Simulation summary

[DFT (PBEsol)] MgCdPd3Si (R3m, rhombohedral): mean density of states in a window of roughly ±0.4 eV centred on EF = 0.276 states/eV per atom
[hybrid DFT (HSE06)] YRh2NiB (P4/mmm): elastic tensor component C33 = 314.6 GPa, elastic tensor component C44 = 67.51 GPa, ν (Hill average) = 0.299, polycrystalline longitudinal sound velocity = 5.883 km s⁻¹, polycrystalline transverse sound velocity = 3.152 km s⁻¹, θD^el = 437.4 K
[hybrid DFT (HSE06)] Cd6TeS5 (P1, triclinic): calculated bandgap energy = 1.03 eV
[hybrid DFT (HSE06)] InGa4AlSb6 (P3m1, trigonal), ε_[11-20] = -3%, uniaxial: calculated bandgap energy = 0.39 eV
[r2SCAN+D3(BJ)-ATM+SOC] Cu2SnCl6 (R3, rhombohedral): calculated minimum vertical band gap = 0.939 eV
[DFT (r2SCAN)] Mg2NbPd3 (P4/mmm, tetragonal): mean atomic volume = 15.7 Å^3/atom
[DFT (r2SCAN)] RbInO2 (R-3m, rhombohedral): E_f = -1.77 eV/atom
[DFT (r2SCAN)] SrBi2O6 (P-31m): lattice parameter a = 5.571 Å, c-axis length = 5.366 Å, ρ = 6.925 g/cc, mean nearest-neighbor separation = 2.163 Å, shortest O nearest-neighbour distance = 2.113 Å, distance from oxygen to the furthest atom in its first coordination sphere = 2.113 Å; vs measured: a = 5.541, c = 5.34 Å (diffraction)